DFT results

crystal & space group & case & functional & remark & result & measured \\
\hline
LaSn$_2$ & P$\bar{3}$m1 & - & DFT-r2SCAN & - & energy of formation -0.59 eV per atom & - \\
ordered K$_{0.5}$Na$_{0.5}$RbSe & P4mm & - & DFT-r2SCAN & - & onset of strong absorption (10 per μm) 3.128 eV; reflectance at 589 nm 14.36 %; refractive index at 589 nm 2.219; extinction coefficient at 589 nm 0.034; refractive index at 193 nm 1.427; extinction coefficient at 193 nm 1.163 & - \\
NbO$_5$V & Pmn2$_1$ & ε$_{biax}$ = +0.8% in the (001) plane & DFT-PBEsol & - & lowest optical phonon at the zone centre (negative if imaginary) 27.20 cm⁻¹; mean electronic relative permittivity 5.565; long-wavelength refractive index (mean over directions) 2.359 & - \\
ordered Zn$_{0.25}$Cd$_{0.75}$Te & P3m1 & - & DFT (LDA) & - & lowest optical phonon at the zone centre (negative if imaginary) 23.21 cm⁻¹ & - \\
Cd$_3$Se$_4$Sn & I$\bar{4}$2m & - & r2SCAN0 & - & computed smallest direct gap 2.920 eV & - \\
S$_2$Se$_4$Ti$_3$ & P3m1 & - & DFT (LDA) & doubtful: it includes the strain energy of another functional's geometry & energy of formation -1.22 eV per atom & - \\
half-Heusler TiPtGe & F-43m & - & DFT-r2SCAN & - & volume 17.6 Å³ per atom & - \\
Lu3Bi2SbO6 & C2/m & - & optPBE-vdW & - & volume 17.9 Å³ per atom & - \\
Al$_3$NbPd$_6$Ta$_2$ & Cmmm & - & HISS+SOC & - & volume 15.0 Å³ per atom & - \\
AlPbO3 & P-31m & -1% uniaxial strain along [11-20] & HSE12 & - & computed smallest direct gap 1.861 eV & - \\
As$_3$CdO$_6$Tl & R3 & - & DFT-HSE06 & - & lattice constant a 9.945 Å; lattice constant c 7.781 Å; density 4.766 g/cm³; mean distance to the nearest neighbour 1.854 Å & - \\
In$_2$LaPd$_4$ & I4/mmm & - & AM05 & - & computed band gap 0.00 eV & - \\
rocksalt indium phosphide & - & - & DFT-r2SCAN & - & volume 20.7 Å³ per atom & InP (F-43m): volume 25.27 Å³/atom (diffraction) \\
AlGaS$_3$ & Cc & - & r2SCAN+D3(BJ)-ATM & doubtful: it includes the strain energy of another functional's geometry & energy of mixing from Ga2S3 and Al2S3 in the Cc structure 2.316 meV/atom & - \\
B5P2AsBi2 & C2 & - & HLE17 & doubtful & mean electron mass 0.32 electron masses & - \\
AuGeLu & P6$_3$mc & uniaxial strain ε = +2% along [1$\bar{1}$00] & optB88-vdW & - & density of states within about 0.2 eV of the Fermi level 0.175 states/eV per atom & - \\